Computed values

1. ScRhPt2 in P4/mmm, +2% axial strain in the [100] direction: hybrid DFT (HSE06) (remark: without LO-TO splitting) highest optical phonon frequency at Γ 243 1/cm
2. ordered WSe0.25Te1.75 in Cm, -0.8% axial strain in the [001] direction: rVV10 (remark: without LO-TO splitting) highest optical phonon frequency at Γ 247 1/cm
3. LaAgCdSb2 in P3m1: DFT (PBEsol) (remark: without LO-TO splitting) highest optical phonon frequency at Γ 149 1/cm
4. Heusler ScPd2In: BEEF-vdW (remark: without LO-TO splitting) highest optical phonon frequency at Γ 196 1/cm
5. Al2BPAs2 in P3m1, under 12 GPa pressure: DFT (PBEsol) (remark: without LO-TO splitting) highest optical phonon frequency at Γ 683 1/cm
6. Cu2ZnSiSSe3 in Cm, under biaxial strain of +1.6% in the (001) plane: DFT (r2SCAN) (remark: without LO-TO splitting) highest optical phonon frequency at Γ 446 1/cm
7. MoCo2 in Cmcm, under 20 GPa pressure: DFT (PBEsol) (remark: without LO-TO splitting) highest optical phonon frequency at Γ 336 1/cm
8. TaRu3 in P6_3/mmc: DFT (PBEsol) (remark: without LO-TO splitting) highest optical phonon frequency at Γ 234 1/cm
9. CaCoS2O8 in C2/m: DFT (r2SCAN) (remark: without LO-TO splitting) highest optical phonon frequency at Γ 1230 1/cm
10. RuAl2 in Fddd, -0.5% biaxial strain in the (100) plane: DFT (r2SCAN) (remark: without LO-TO splitting) highest optical phonon frequency at Γ 481 1/cm
11. RbSrBiBr6 in P312: PET-OMAD-S (machine-learned potential) (remark: without LO-TO splitting) highest optical phonon frequency at Γ 157 1/cm
12. K2AlTlTe4 in I-42m: SevenNet-0 (machine-learned potential) (remark: without LO-TO splitting) highest optical phonon frequency at Γ 271 1/cm
13. BaCdS2 in R-3m: DFT (PBEsol) (remark: without LO-TO splitting) highest optical phonon frequency at Γ 392 1/cm
14. LaAuGa6 in P4/mmm, +2% biaxial strain in the (100) plane, other dimensions held: DFT (r2SCAN) (remark: without LO-TO splitting) highest optical phonon frequency at Γ 232 1/cm
15. α-VIr, +2.4% axial strain in the [010] direction: DFT (LDA) (remark: without LO-TO splitting) highest optical phonon frequency at Γ 346 1/cm
16. BeZn4SeTe4 in Imm2, under biaxial strain of -0.75% in the (001) plane: DFT (PBEsol) (remark: without LO-TO splitting) highest optical phonon frequency at Γ 454 1/cm
17. CsSnH in Ama2, +2.25% shear strain between [010] and [100]: DFT (PBEsol) (remark: without LO-TO splitting) highest optical phonon frequency at Γ 1522 1/cm
18. V4NbB4 in I4/m: DFT (r2SCAN) (remark: without LO-TO splitting) highest optical phonon frequency at Γ 677 1/cm
19. SrBi2ZrO6 in R3, under 8 GPa pressure: DFT (PBEsol) (remark: without LO-TO splitting) highest optical phonon frequency at Γ 640 1/cm
20. TaW3 in Immm, ε_biax = +2% in the (001) plane, all other strains zero: DFT (PBEsol) (remark: without LO-TO splitting) highest optical phonon frequency at Γ 199 1/cm
21. BaMgPd2Zn2 in P-3m1: DFT (LDA) (remark: without LO-TO splitting) highest optical phonon frequency at Γ 262 1/cm
22. In2Al2PAs3 in P3m1: DFT (r2SCAN) (remark: without LO-TO splitting) highest optical phonon frequency at Γ 420 1/cm
23. scheelite-type CaMoO4, under biaxial strain of -0.5% in the (110) plane: hybrid DFT (HSE06) (remark: without LO-TO splitting) highest optical phonon frequency at Γ 928 1/cm; vs lab value: unstrained CaMoO4 (I41/a): highest zone-centre phonon = 877 cm⁻¹ (Raman spectroscopy)
24. TiCoCuGa in F-43m, under 4 GPa pressure: hybrid DFT (HSE06) (remark: without LO-TO splitting) highest optical phonon frequency at Γ 274 1/cm